Calculated properties

1. NaLiSe (space group F-43m): SevenNet-l3i5 (machine-learned potential) volume 22.8 Å³/atom
2. Mg3 Se3 Te1 Zn1 (space group P1, No. 1): PET-OMat-S+D3(BJ) (machine-learned potential) volume 26.6 Å³/atom
3. Sb2 Se1 Te2 (space group R3m, No. 160): PBE+D3(BJ) volume 29.5 Å³/atom [observed: Sb2 Se1 Te2 (R-3m): volume 30.32 Å³/atom (302 K, diffraction)]
4. CoNiB2 (cobalt nickel boride) (space group Amm2, No. 38): PBEsol volume 7.7 Å³/atom
5. wurtzite CuCl (space group P63mc): PBEsol volume 18.7 Å³/atom [observed: volume 21.25 Å³/atom (diffraction)]
6. InAlAs2 (space group P3m1): r2SCAN volume 25.5 Å³/atom
7. S1 Se1 Ti1 (space group P3m1, No. 156): PBE+D3(BJ) volume 19.3 Å³/atom
8. InGaAl2O6 (indium gallium aluminum oxide) (space group Cm, No. 8): PBE volume 11.2 Å³/atom
9. As1 Ga4 In2 P2 Sb3 (space group P1, No. 1): PET-OMAD-S (machine-learned potential) volume 26.2 Å³/atom
10. S1 Sb2 Se1 Te1 (space group Pm, No. 6): PBE+D3(BJ) volume 27.3 Å³/atom
11. Co-Cu-Al compound CoCuAl3 (space group P3m1, No. 156): MACE-MPA-0 (machine-learned potential) volume 14.1 Å³/atom
12. orthorhombic PbO: PBE+D3(BJ) volume 19.5 Å³/atom [observed: volume 19.22 Å³/atom (diffraction)]
13. S1 Sn1 Te1 (space group P3m1, No. 156): rev-vdW-DF2 volume 27.0 Å³/atom
14. Ba2 O6 Sb1 V1 (space group Pm, No. 6): PET-OMat-S (machine-learned potential) (remark: doubtful: it relaxed to a cell whose proportions differ from the given one's by over 8%) volume 18.4 Å³/atom
15. Zn-Ag compound Zn7Ag (space group P-6m2, No. 187): PET-OMAD-S (machine-learned potential) volume 14.1 Å³/atom
16. As1 In3 P2 (space group P3m1, No. 156): SevenNet-l3i5 (machine-learned potential) volume 27.5 Å³/atom